{"compound": "AlB2-type yttrium diboride", "system": "pressurized to 4 GPa", "method": "PET-OMAD-S (machine-learned potential)", "shear modulus (Hill average) [GPa]": 146.4, "Young's modulus (Hill average) [GPa]": 340.6, "elastic constant C11 [GPa]": 357.4, "elastic constant C12 [GPa]": 68.99, "elastic constant C13 [GPa]": 84.78, "elastic constant C33 [GPa]": 325.2}
{"compound": "NaHF2", "space_group": "R-3m", "method": "DFT-PBEsol", "shear modulus (Hill average) [GPa]": 10.70, "Young's modulus (Hill average) [GPa]": 29.12, "elastic constant C11 [GPa]": 45.00, "elastic constant C12 [GPa]": 18.70, "elastic constant C13 [GPa]": 28.51}
{"compound": "ZB indium(III) arsenide", "system": "pressurized to 1.5 GPa", "method": "DFT-PBEsol", "shear modulus (Hill average) [GPa]": 26.48, "Young's modulus (Hill average) [GPa]": 69.69, "elastic constant C11 [GPa]": 85.57, "elastic constant C12 [GPa]": 51.95, "elastic constant C44 [GPa]": 35.90, "Poisson's ratio (Hill average)": 0.316, "expt.": "InAs (F-43m) at ambient pressure: shear modulus = 28 GPa, Young's modulus = 74 GPa, C12 = 45.3 GPa (single crystal, 300 K), C44 = 39.59 GPa, Poisson's ratio = 0.28 (polycrystal); InAs (zincblende, F-43m) at ambient pressure: C11 = 83.4 GPa"}
{"compound": "RbScS2", "space_group": "R-3m", "method": "DFT-PBEsol", "shear modulus (Hill average) [GPa]": 32.28, "Young's modulus (Hill average) [GPa]": 80.26, "elastic constant C11 [GPa]": 96.36, "elastic constant C12 [GPa]": 27.62, "elastic constant C13 [GPa]": 29.37}
{"compound": "ordered Mg0.25Zn0.75O", "space_group": "Pm-3m", "method": "PET-OMAD-S (machine-learned potential)", "shear modulus (Hill average) [GPa]": 86.34, "Young's modulus (Hill average) [GPa]": 222.2, "highest zone-centre vibration of the computed cell [cm⁻¹]": 479.8, "energy of mixing from MgO and ZnO in the Fm-3m structure [meV/atom]": -7.561, "Poisson's ratio (Hill average)": 0.287, "longitudinal speed of sound in a polycrystal [km/s]": 6.862}
{"compound": "In2BP3", "space_group": "I-4m2", "method": "PBE+D3", "shear modulus (Hill average) [GPa]": 39.14, "Young's modulus (Hill average) [GPa]": 101.0, "elastic constant C11 [GPa]": 135.3, "elastic constant C12 [GPa]": 32.75, "elastic constant C13 [GPa]": 59.67}
{"compound": "Ga2AlAs2Sb", "space_group": "I-4m2", "method": "DFT-PBEsol", "shear modulus (Hill average) [GPa]": 36.81, "Young's modulus (Hill average) [GPa]": 92.47, "elastic constant C11 [GPa]": 120.4, "elastic constant C12 [GPa]": 24.37, "elastic constant C13 [GPa]": 46.05}
{"compound": "wurtzite gallium antimonide", "space_group": "P63mc", "method": "DFT-PBEsol", "shear modulus (Hill average) [GPa]": 30.04, "Young's modulus (Hill average) [GPa]": 75.25, "elastic constant C11 [GPa]": 95.54, "elastic constant C12 [GPa]": 33.16, "elastic constant C13 [GPa]": 22.53, "elastic constant C33 [GPa]": 108.6, "expt.": "GaSb (cubic, F-43m): Young's modulus = 76 GPa (298 K); GaSb (phase not stated): shear modulus = 34.2 GPa (isotropic average)"}
{"compound": "YPtBi", "space_group": "F-43m", "method": "PET-OMAD-S (machine-learned potential)", "shear modulus (Hill average) [GPa]": 45.01, "Young's modulus (Hill average) [GPa]": 115.9, "elastic constant C11 [GPa]": 147.2, "elastic constant C12 [GPa]": 63.10, "elastic constant C44 [GPa]": 47.09, "Poisson's ratio (Hill average)": 0.288}
{"compound": "L1₂-ordered AgPt3", "method": "PET-OMAD-S (machine-learned potential)", "shear modulus (Hill average) [GPa]": 64.84, "Young's modulus (Hill average) [GPa]": 177.1, "elastic constant C11 [GPa]": 273.2, "elastic constant C12 [GPa]": 192.2, "elastic constant C44 [GPa]": 88.88, "Poisson's ratio (Hill average)": 0.365}
{"compound": "silicon dioxide (SiO2)", "space_group": "I41/amd", "method": "DFT-PBEsol", "shear modulus (Hill average) [GPa]": 158.2, "Young's modulus (Hill average) [GPa]": 388.5, "energy relative to the rutile structure [meV/atom]": 65.90, "Poisson's ratio (Hill average)": 0.227, "longitudinal speed of sound in a polycrystal [km/s]": 10.76, "expt.": "SiO2 (amorphous): shear modulus = 30 GPa (quartz fiber), longitudinal speed of sound = 5968 m/s (293 K); SiO2 (amorphous, vitreous): Young's modulus = 73 GPa (298 K), Poisson's ratio = 0.17 (298 K)"}
{"compound": "wurtzite BP", "space_group": "P63mc", "method": "DFT (LDA)", "shear modulus (Hill average) [GPa]": 168.3, "Young's modulus (Hill average) [GPa]": 382.5, "elastic constant C11 [GPa]": 425.1, "elastic constant C12 [GPa]": 65.71, "elastic constant C13 [GPa]": 29.15, "expt.": "BP (F-43m): shear modulus = 136 GPa, Young's modulus = 362 GPa (polycrystal, nanoindentation)"}
{"compound": "ordered Cd0.5Zn0.5Te", "space_group": "P3m1", "method": "DFT-PBEsol", "shear modulus (Hill average) [GPa]": 17.33, "Young's modulus (Hill average) [GPa]": 46.09, "elastic constant C11 [GPa]": 67.62, "elastic constant C12 [GPa]": 34.47, "elastic constant C13 [GPa]": 28.92}
{"compound": "SrCu2Si2", "space_group": "I4/mmm", "method": "PET-OMAD-S (machine-learned potential)", "shear modulus (Hill average) [GPa]": 59.37, "Young's modulus (Hill average) [GPa]": 144.8, "elastic constant C11 [GPa]": 169.9, "elastic constant C12 [GPa]": 31.14, "elastic constant C13 [GPa]": 52.42, "elastic constant C33 [GPa]": 162.3}
{"compound": "zinc-blende boron antimonide", "method": "DFT-PBEsol", "shear modulus (Hill average) [GPa]": 85.83, "Young's modulus (Hill average) [GPa]": 202.9, "elastic constant C11 [GPa]": 192.7, "elastic constant C12 [GPa]": 63.05, "elastic constant C44 [GPa]": 103.6}
{"compound": "AlB2-type vanadium diboride", "space_group": "P6/mmm", "system": "pressurized to 5 GPa", "method": "PET-OMAD-S (machine-learned potential)", "shear modulus (Hill average) [GPa]": 240.7, "Young's modulus (Hill average) [GPa]": 562.7, "elastic constant C11 [GPa]": 657.0, "elastic constant C12 [GPa]": 125.2, "elastic constant C13 [GPa]": 135.7, "elastic constant C33 [GPa]": 468.9, "expt.": "VB2 (P6/mmm) at ambient pressure: Young's modulus = 510 GPa"}
{"compound": "B2AlN3", "space_group": "I-4m2", "method": "DFT-PBEsol", "shear modulus (Hill average) [GPa]": 222.0, "Young's modulus (Hill average) [GPa]": 535.0, "elastic constant C11 [GPa]": 671.6, "elastic constant C12 [GPa]": 40.21, "elastic constant C13 [GPa]": 173.4}
{"compound": "ordered Hf0.5Zr0.5VN2", "space_group": "P4/mmm", "method": "MACE-MPA-0 (machine-learned potential)", "shear modulus (Hill average) [GPa]": 102.5, "Young's modulus (Hill average) [GPa]": 268.3, "elastic constant C11 [GPa]": 384.2, "elastic constant C12 [GPa]": 176.2, "elastic constant C13 [GPa]": 145.8, "elastic constant C33 [GPa]": 405.9}
{"compound": "C11b Hf2Cu", "method": "PET-OMAD-S (machine-learned potential)", "shear modulus (Hill average) [GPa]": 45.94, "Young's modulus (Hill average) [GPa]": 121.4, "elastic constant C11 [GPa]": 165.9, "elastic constant C12 [GPa]": 71.91, "elastic constant C13 [GPa]": 98.69, "elastic constant C33 [GPa]": 148.5}
{"compound": "rutile osmium dioxide", "method": "PET-OMAD-S (machine-learned potential)", "shear modulus (Hill average) [GPa]": 83.02, "Young's modulus (Hill average) [GPa]": 227.3, "elastic constant C11 [GPa]": 307.9, "elastic constant C12 [GPa]": 280.4, "elastic constant C13 [GPa]": 217.9, "elastic constant C33 [GPa]": 618.4}
{"compound": "ordered Mg0.5Cd0.5Se", "space_group": "P-4m2", "method": "DFT (LDA)", "shear modulus (Hill average) [GPa]": 15.06, "Young's modulus (Hill average) [GPa]": 41.35, "elastic constant C11 [GPa]": 80.75, "elastic constant C12 [GPa]": 36.32, "elastic constant C13 [GPa]": 48.06}
{"compound": "Ti4FeRe3", "space_group": "Im-3m", "method": "PET-OMAD-S (machine-learned potential)", "shear modulus (Hill average) [GPa]": 75.63, "Young's modulus (Hill average) [GPa]": 202.7, "highest zone-centre vibration of the computed cell [cm⁻¹]": 317.6, "energy of mixing from TiRe and TiFe in the Pm-3m structure [meV/atom]": 40.02, "Poisson's ratio (Hill average)": 0.340, "longitudinal speed of sound in a polycrystal [km/s]": 5.147}
{"compound": "omega-titanium", "method": "PET-OMat-S (machine-learned potential)", "shear modulus (Hill average) [GPa]": 62.95, "Young's modulus (Hill average) [GPa]": 157.6, "elastic constant C11 [GPa]": 203.0, "elastic constant C12 [GPa]": 85.96, "elastic constant C13 [GPa]": 29.14, "elastic constant C33 [GPa]": 259.4, "expt.": "shear modulus = 60 GPa (polycrystal, resonant ultrasound), Young's modulus = 152 GPa (polycrystal, resonant ultrasound), C11 = 178.9 GPa (300 K, measured polycrystal stiffness), C12 = 90.2 GPa (300 K, measured polycrystal stiffness), C13 = 60.8 GPa (300 K, measured polycrystal stiffness), C33 = 228.4 GPa (300 K, measured polycrystal stiffness)"}
{"compound": "matlockite-type BaFCl", "space_group": "P4/nmm", "system": "at 3 GPa", "method": "DFT-PBEsol", "shear modulus (Hill average) [GPa]": 23.24, "Young's modulus (Hill average) [GPa]": 62.01, "elastic constant C11 [GPa]": 93.82, "elastic constant C12 [GPa]": 40.48, "elastic constant C13 [GPa]": 51.49, "expt.": "BaFCl (P4/nmm) at ambient pressure: C11 = 71.9 GPa (sound velocities), C12 = 28.2 GPa (sound velocities), C13 = 31.9 GPa (sound velocities)"}
{"compound": "B3N2P", "space_group": "I-4m2", "method": "DFT-PBEsol", "shear modulus (Hill average) [GPa]": 254.2, "Young's modulus (Hill average) [GPa]": 582.4, "elastic constant C11 [GPa]": 613.0, "elastic constant C12 [GPa]": 50.69, "elastic constant C13 [GPa]": 143.0}
{"compound": "ordered In0.5Ga0.5N", "space_group": "P-4m2", "system": "under biaxial strain of -1% in the (110) plane", "method": "DFT-PBEsol", "shear modulus (Hill average) [GPa]": 72.62, "Young's modulus (Hill average) [GPa]": 189.8, "energy relative to the unstrained cell [meV/atom]": 1.640, "mean in-plane stress, positive in tension [GPa]": -1.946, "Poisson's ratio (Hill average)": 0.307}
{"compound": "Heusler HfPd2Al", "system": "pressurized to 8 GPa", "method": "PET-OMAD-S (machine-learned potential)", "shear modulus (Hill average) [GPa]": 31.59, "Young's modulus (Hill average) [GPa]": 89.89, "elastic constant C11 [GPa]": 224.3, "elastic constant C12 [GPa]": 179.6, "elastic constant C44 [GPa]": 39.81, "Poisson's ratio (Hill average)": 0.423}
{"compound": "ordered Mg0.5Hg0.5Se", "space_group": "P-4m2", "method": "DFT (LDA)", "shear modulus (Hill average) [GPa]": 12.47, "Young's modulus (Hill average) [GPa]": 34.77, "elastic constant C11 [GPa]": 81.59, "elastic constant C12 [GPa]": 41.33, "elastic constant C13 [GPa]": 49.11}
{"compound": "CsCl-type PdMg", "method": "SevenNet-0 (machine-learned potential)", "shear modulus (Hill average) [GPa]": 19.94, "Young's modulus (Hill average) [GPa]": 55.83, "elastic constant C11 [GPa]": 102.3, "elastic constant C12 [GPa]": 88.01, "elastic constant C44 [GPa]": 38.48, "Poisson's ratio (Hill average)": 0.400}
{"compound": "wurtzite HgSe", "space_group": "P63mc", "method": "PET-OMAD-S (machine-learned potential)", "shear modulus (Hill average) [GPa]": 12.63, "Young's modulus (Hill average) [GPa]": 34.92, "elastic constant C11 [GPa]": 66.71, "elastic constant C12 [GPa]": 44.59, "elastic constant C13 [GPa]": 35.80, "elastic constant C33 [GPa]": 79.03, "expt.": "HgSe (F-43m): shear modulus = 14.8 GPa (isotropic average of measured elastic constants)"}
{"compound": "half-Heusler LuPdSb", "space_group": "F-43m", "method": "DFT-PBEsol", "shear modulus (Hill average) [GPa]": 49.95, "Young's modulus (Hill average) [GPa]": 129.2, "elastic constant C11 [GPa]": 160.7, "elastic constant C12 [GPa]": 75.68, "elastic constant C44 [GPa]": 55.61}
{"compound": "ordered In0.5Al0.5N", "space_group": "R3m", "method": "DFT-PBEsol", "shear modulus (Hill average) [GPa]": 74.81, "Young's modulus (Hill average) [GPa]": 194.6, "elastic constant C11 [GPa]": 278.0, "elastic constant C12 [GPa]": 103.7, "elastic constant C13 [GPa]": 89.20}